First-principles data

Formula & Space group & System & experiment & Functional & Remark & Result \\
\hline
Ba3SrNb2O9 & P-3m1 & -1.2% biaxial strain in the (0001) plane & - & r²SCAN & without LO-TO splitting & ω_max(Γ) 836 cm^-1 \\
AlVO4 & F-43m & at 4.5 GPa & - & r²SCAN & - & mean atomic volume 20 A^3/atom \\
CaAs2O6 & P-31m & - & - & PET-OMAD-S (machine-learned potential) & - & mean atomic volume 12 A^3/atom \\
LiSc3Pd4 & Im-3m & - & - & PET-OMAD-S (machine-learned potential) & - & transverse acoustic velocity vT in polycrystalline form 2.000 km s⁻¹; Debye temperature from elastic constants 264.0 K \\
TlSb2O4Br & P4/mmm & - & - & PBEsol & - & lowest zone-centre optic mode frequency (negative when imaginary) 52.18 cm^-1; mean high-frequency relative permittivity 7.378; threshold energy for strong absorption (10 per micrometer) 2.229 eV; reflectance (589 nm) 29.40 %; refractive index at 589 nm 3.358; imaginary refractive index (589 nm) 0.176 \\
Mg4ZnCdS6 & C2/m & - & - & PBEsol & without LO-TO splitting & ω_max(Γ) 372 cm^-1 \\
Ti2MoGa & P4/mmm & on the lattice of Ti2MoAl & - & r²SCAN & - & D(E) averaged from about 0.2 eV below to about 0.2 eV above EF 0.628 states/eV per atom; average Fermi velocity 3.785 10⁵ m/s \\
Y2AuAg3 & P4mm & - & - & mBEEF & - & D(E) averaged from about 0.2 eV below to about 0.2 eV above EF 0.362 states/eV per atom \\
Cd3ZnHgSe4Te & Cm & - & - & PBEsol & - & ΔEf -0.5 eV/atom \\
zircon-type YVO4 & - & - & volume 13.28 Å³/atom (diffraction) & SevenNet-0+D3(BJ) (machine-learned potential) & - & mean atomic volume 14 A^3/atom \\
BaCa2MgSi2O8 & P-3 & - & - & rigid-ion Morse (force field) & without LO-TO splitting & ω_max(Γ) 921 cm^-1 \\
MoWO4 & P4/mmm & - & - & PBEsol & - & highest Gamma-point phonon wavenumber of the calculated cell 665.6 cm^-1; maximum site-projected spin moment 1.435 Bohr magnetons \\